Formula; Symmetry; System; Functional; Result; experimental value
NbCoMo4; Cmmm, orthorhombic; -; DFT (PBEsol); lowest zone-center optical phonon frequency (negative if imaginary) 146.4 cm-1; -
LuInS2; P63/mmc; -; DFT (PBEsol); electron band mass 0.33 m₀; -
GeC; P42/mnm; on the lattice of SiC; B1WC; theoretical Eg^dir 3.542 eV; -
Sc3Al3PNO6; Cm, monoclinic; -; MACE-MPA-0 (machine-learned potential); heat of formation -2.58 eV/atom; -
Sr4Au4As3P; Imm2; -; PBE0; theoretical VBM–CBM gap 1.30 eV; -
Au7Sn; Fm-3m; -; LAK; theoretical VBM–CBM gap 0.00 eV; -
Cd3ZnSe3Te; Cm, monoclinic; P = 4.5 GPa; HSE06 hybrid DFT; "longest Se bond length in the first coordination shell 2.621 Å; change in cell volume -7.533 %"; -
ScRh2Ag; P4/mmm; -; PET-OMat-S (machine-learned potential); "elastic constant C44 76.33 GPa; ν_VRH 0.324; vL (polycrystal) 4.851 km s⁻¹; transverse wave speed cT in a polycrystalline solid 2.474 km s⁻¹; Debye temperature (elastic) 327.2 K"; -
Sc4Se3SCl4; Fmm2, orthorhombic; -2% (001) biaxial strain; DD-RSH-CAM; theoretical VBM–CBM gap 2.91 eV; -
Ga2AlB2Sb5; R3m; -; r2SCAN meta-GGA; heat of formation 0.14 eV/atom; -
Ge2SiN4; R3m; -; HSEsol; theoretical VBM–CBM gap 3.17 eV; -
3R-silver aluminate; -; -1.5% (10-10) biaxial strain; evGW0@PBEsol; theoretical VBM–CBM gap 2.85 eV; unstrained AgAlO2 (R-3m): optical gap = 3.6 eV (powder, diffuse reflectance)